Calculated properties

Y4Ru3Pd (P4/mmm) by GGA-PBEsol => elastic modulus C33 199.2 GPa, elastic modulus C44 40.96 GPa, Poisson's ratio (Hill) 0.325, longitudinal wave speed c_L in a polycrystal 4.717 km/s, transverse acoustic velocity v_T in polycrystalline form 2.404 km/s, Debye characteristic temperature from elastic data 299.1 K
Ta3Sn (P4/mmm) by HSE => volume 18.5 Å3/atom; vs expt.: Ta3Sn (Pm-3n): volume = 18.36 Å³/atom (diffraction)